Computed values

- NaHf₂N₃ (space group P3̄m1, No. 164), +0.5% biaxial strain in the (0001) plane: DFT-HSE06 (remark: without LO-TO splitting) maximum zone-center phonon frequency (no LO-TO splitting) 652 cm-1
- Pd₇In (space group I4/mmm, No. 139): GFN1-xTB (tight binding) (remark: without LO-TO splitting) maximum zone-center phonon frequency (no LO-TO splitting) 185 cm-1
- SrTiF5 (space group C2/c), at 4.5 GPa: DFT-r2SCAN (remark: without LO-TO splitting) maximum zone-center phonon frequency (no LO-TO splitting) 602 cm-1
- In4Al2P3Sb3 (space group P3m1), +1.6% uniaxial strain along [11-20], other dimensions held: MACE-MPA-0 (machine-learned potential) (remark: without LO-TO splitting) maximum zone-center phonon frequency (no LO-TO splitting) 393 cm-1
- ScSbS₂ (space group P1, No. 1), on the lattice of ScBiS2: PET-MAD-S 1.6 (machine-learned potential) (remark: doubtful; without LO-TO splitting) maximum zone-center phonon frequency (no LO-TO splitting) 344 cm-1
- MgScAuCu (space group F-43m): MACE-MPA-0 (machine-learned potential) (remark: without LO-TO splitting) maximum zone-center phonon frequency (no LO-TO splitting) 221 cm-1
- CdHgBe₂Te₄ (space group P3m1, No. 156): PET-OMat-S (machine-learned potential) (remark: without LO-TO splitting) maximum zone-center phonon frequency (no LO-TO splitting) 468 cm-1
- silver gallium oxide (AgGaO₂) (space group I4̄2d, No. 122): SevenNet-0 (machine-learned potential) (remark: without LO-TO splitting) maximum zone-center phonon frequency (no LO-TO splitting) 685 cm-1; vs measured: AgGaO2 (3-layer polytype, R-3m): highest zone-centre phonon 674 cm⁻¹ (powder, Raman)
- α-vanadium(V) oxide: DFT-PBEsol (remark: without LO-TO splitting) maximum zone-center phonon frequency (no LO-TO splitting) 1032 cm-1; vs measured: highest zone-centre phonon 996 cm⁻¹ (layered V2O5 (PDF 41-1426), powder, operando Raman spectroscopy)
- ZrSn2S3Se3 (space group P3m1), +1.5% uniaxial strain along [11-20], other dimensions held: HSE06+D3(BJ) (remark: without LO-TO splitting) maximum zone-center phonon frequency (no LO-TO splitting) 344 cm-1
- Hg₃MgSe₄ (space group R3m, No. 160): DFT-r2SCAN (remark: without LO-TO splitting) maximum zone-center phonon frequency (no LO-TO splitting) 283 cm-1
- Cd₃In₂GaP₃Se₃ (space group Cm, No. 8), at 2 GPa: DFT-HSE06 (remark: without LO-TO splitting) maximum zone-center phonon frequency (no LO-TO splitting) 364 cm-1
- BaPbBO₃Br (space group P3, No. 143), +1.2% biaxial strain in the (0001) plane: DFT-PBEsol (remark: without LO-TO splitting) maximum zone-center phonon frequency (no LO-TO splitting) 1194 cm-1
- Mg2GaSi (space group Amm2), -2.25% uniaxial strain along [100]: DFT-HSE06 (remark: without LO-TO splitting) maximum zone-center phonon frequency (no LO-TO splitting) 345 cm-1
- TiPt3S3Se5 (space group Pm): r2SCAN+D3(BJ) (remark: without LO-TO splitting) maximum zone-center phonon frequency (no LO-TO splitting) 382 cm-1
- Sc₄Sb₃S (space group Cmmm, No. 65), on the lattice of Sc4As3S: DFT-PBEsol (remark: without LO-TO splitting) maximum zone-center phonon frequency (no LO-TO splitting) 346 cm-1
- Al3N2P (space group Imm2), -1.6% biaxial strain in the (001) plane: DFT-r2SCAN (remark: without LO-TO splitting) maximum zone-center phonon frequency (no LO-TO splitting) 671 cm-1
- NaPtPS₄ (space group I4/mcm, No. 140), at 0.5 GPa: DFT-r2SCAN (remark: without LO-TO splitting) maximum zone-center phonon frequency (no LO-TO splitting) 578 cm-1
- BaCd₂O₃ (space group P3̄m1, No. 164): DFT-PBEsol (remark: without LO-TO splitting) maximum zone-center phonon frequency (no LO-TO splitting) 433 cm-1
- MgGaPO (space group Pca2₁, No. 29): MACE-MPA-0 (machine-learned potential) (remark: without LO-TO splitting) maximum zone-center phonon frequency (no LO-TO splitting) 397 cm-1
- TaRu2Si (space group P4/mmm): PET-MAD-S 1.6 (machine-learned potential) (remark: without LO-TO splitting) maximum zone-center phonon frequency (no LO-TO splitting) 360 cm-1
- BaCdO₂ (space group P3₁21, No. 152): PBEsol0 (remark: without LO-TO splitting) maximum zone-center phonon frequency (no LO-TO splitting) 576 cm-1
- Hf₃Si₃N₈ (space group R3̄m, No. 166): DFT-PBEsol (remark: without LO-TO splitting) maximum zone-center phonon frequency (no LO-TO splitting) 893 cm-1
- Y₂LuFeO (space group P4/mmm, No. 123), at 15 GPa: MACE-MPA-0 (machine-learned potential) (remark: without LO-TO splitting) maximum zone-center phonon frequency (no LO-TO splitting) 413 cm-1
- K₂CdCl₂Br₂ (space group I4/mmm, No. 139), on the lattice of Rb2CdCl2Br2: DFT-r2SCAN (remark: without LO-TO splitting) maximum zone-center phonon frequency (no LO-TO splitting) 241 cm-1
- HfWCu₄ (space group F4̄3m, No. 216): DFT-PBEsol (remark: without LO-TO splitting) maximum zone-center phonon frequency (no LO-TO splitting) 348 cm-1
- Pd₈SnGe (space group C2/m, No. 12): DFT-PBEsol (remark: without LO-TO splitting) maximum zone-center phonon frequency (no LO-TO splitting) 262 cm-1
- CaGe4O9 (space group C2), -1% biaxial strain in the (010) plane: DFT-PBEsol (remark: without LO-TO splitting) maximum zone-center phonon frequency (no LO-TO splitting) 876 cm-1
- SrGaAlS4 (space group P4/nbm): DFT-PBEsol (remark: without LO-TO splitting) maximum zone-center phonon frequency (no LO-TO splitting) 479 cm-1
- RbAcSe₂ (space group P6₃/mmc, No. 194): r2SCAN+D4 (remark: without LO-TO splitting) maximum zone-center phonon frequency (no LO-TO splitting) 171 cm-1
- TiVInC (space group P6̄m2, No. 187): DFT-PBEsol (remark: without LO-TO splitting) maximum zone-center phonon frequency (no LO-TO splitting) 678 cm-1
- Rb₂BaCd₂O₄ (space group C2/m, No. 12), on the lattice of Cs2BaCd2O4: DFT-PBEsol (remark: without LO-TO splitting) maximum zone-center phonon frequency (no LO-TO splitting) 471 cm-1